Simulation summary

Rh$_{3}$ZnGa$_{2}$ (P$\bar{3}$m1, no. 164) | r²SCAN | average Rh Bader charge: -0.61 e | average Zn Bader charge: 0.53 e | average Ga Bader charge: 0.66 e
Ba2Zn2Sb3 (C2/m) | r2SCAN+rVV10 | 5d-projected local density of states at the Fermi level per eV per barium atom: 0.021 | 3d-projected local density of states at the Fermi level per eV per zinc atom: 0.001 | 5s-projected local density of states at the Fermi level per eV per antimony atom: 0.001 | 5p-projected local density of states at the Fermi level per eV per antimony atom: 0.028
K$_{3}$Gd(BO$_{3}$)$_{2}$ (Pnnm, no. 58) | r²SCAN | CBM effective mass: 0.57 m0
LiMgSbO$_{4}$ (Imma, no. 74) | r²SCAN | formation energy relative to the convex hull: 22 meV per atom | cohesive energy: 4.62 eV per atom | calculated density: 4.55 g/cm³ | SOC-corrected formation energy: -2.163 eV per atom
NaScSnBr$_{6}$ (P$\bar{3}$1c, no. 163) | r2SCAN+rVV10 | calculated direct band gap with SOC: 2.39 eV
Y$_{2}$ScZrP$_{4}$ (P2/m, no. 10) | r²SCAN | interband ε$_{2}$ at 3 eV: 11 | interband ε$_{2}$ at 5 eV: 9.4
BaAg2RuCl8 (P-1, triclinic) | r2SCAN+rVV10 shifted to the HSE06 gap | static refractive index n(0): 2.65 | optical dielectric constant: 7.04 | real part of the complex refractive index at 589 nm: 1.83 | zero-frequency electronic birefringence Δn(0): 0.446 | birefringence at 589 nm: 0.106 | direct-transition absorption onset at α = 1 × 10⁴ cm⁻¹: 0.91 eV
Ta$_{4}$Nb$_{5}$W$_{2}$ (P$\bar{1}$, no. 2) | r²SCAN | formation enthalpy: 0.0 eV per atom
Pu$_{2}$TeF$_{4}$ (R$\bar{3}$m, no. 166) | r²SCAN | mean atomic volume: 17 Å3/atom
TiAgAl (Imma) | r²SCAN | interband ε$_{2}$ at 3 eV: 9.4 | interband ε$_{2}$ at 5 eV: 13
Cs2CeCl6 (P-3m1) | r2SCAN+rVV10 | valence-band separation E$_{v1}$ − E$_{v2}$: 0.00 eV
Ti$_{4}$Ni$_{2}$P$_{3}$ (Amm2, no. 38) | r²SCAN | number of electrons in occupied 3d states per Ti atom: 3.1 | DOS-weighted average of E − E$_{F}$ over occupied Ti 3d states: -2.20 eV | number of electrons in occupied 3d states per Ni atom: 8.9 | DOS-weighted average of E − E$_{F}$ over occupied Ni 3d states: -2.58 eV | number of electrons in occupied 3p states per P atom: 3.9 | DOS-weighted average of E − E$_{F}$ over occupied P 3p states: -4.91 eV
Cs$_{2}$YNpS$_{4}$ (P2/m, no. 10) | r2SCAN+rVV10 | magnetic moment: 0.0 Bohr magnetons per atom
Ti$_{5}$MnIr$_{4}$ (P4/mmm, no. 123) | r²SCAN | density of states at the Fermi level with spin-orbit coupling: 0.49 per eV per atom | cohesive energy including spin-orbit coupling: 6.01 eV per atom
K3Tl3VBr8 (R-3m) | r2SCAN+U+rVV10 shifted to the HSE06 gap | static refractive index n(0): 1.81 | optical dielectric constant: 3.29 | real part of the complex refractive index at 589 nm: 1.86 | zero-frequency electronic birefringence Δn(0): 0.048 | birefringence at 589 nm: 0.056 | Abbe number (ν$_{d}$): 25
Rb4B9S9 (P-1) | r²SCAN | Pugh's ratio B/G: 2.32 | compressional wave velocity: 3.13 km/s | transverse wave speed c$_{T}$: 1.64 km/s | average sound velocity: 1.83 km/s | Θ$_{D}$: 193 K | lower limit of lattice thermal conductivity: 0.45 W/m·K
α-NaMnO$_{2}$ (C2/m, no. 12) | r2SCAN+U | E(VB) − E(VB−1) in the spin channel of the valence-band maximum: 0.72 eV
BaGa$_{2}$GeSe$_{6}$ (P1, no. 1) | HSE06 | calculated electronic band gap: 2.8 eV; vs experiment: BaGa2GeSe6 (alloy, R3): band gap = 2.22 eV
Y$_{3}$Cu$_{2}$Ga$_{7}$ (R$\bar{3}$m, no. 166) | r²SCAN | plasma energy: 4.13 eV | square root of the mean-square Fermi velocity: 6.37 ×10⁵ m/s | ρ·λ: 19.7 ×10⁻¹⁶ Ω m² | minimum plasma frequency: 3.78 eV | ω$_{p}$,max: 4.29 eV | ρ$_{0λ}$ along the best axis: 18.3 ×10⁻¹⁶ Ω m²
Ba$_{2}$MgHfS$_{5}$ (Cmc2$_{1}$, no. 36) | r2SCAN+rVV10 | Hf quadrupolar coupling magnitude: 1663 MHz | highest-frequency Hf NQR line: 344 MHz
PdCu3Al2 (Fddd) | r²SCAN | interband ε$_{2}$ at 3 eV: 12 | interband ε$_{2}$ at 5 eV: 7.0
LiSbS2 (R-3) | r²SCAN | valence-band separation E$_{v1}$ − E$_{v2}$: 0.31 eV
Ti$_{2}$InN (R$\bar{3}$m, no. 166) | r²SCAN | electric field gradient (EFG) V$_{zz}$ at titanium nuclei: 1.18 ×10²¹ V/m² | asymmetry parameter of the electric field gradient at Ti: 0.00 | Ti quadrupolar coupling magnitude: 7.02 MHz | highest-frequency Ti NQR line: 1.50 MHz | electric field gradient (EFG) V$_{zz}$ at indium nuclei: -24.1 ×10²¹ V/m² | asymmetry parameter of the electric field gradient at In: 0.00
La$_{5}$Y$_{3}$Te$_{8}$ (R$\bar{3}$m, no. 166) | HSE06 | calculated electronic band gap: 0.0 eV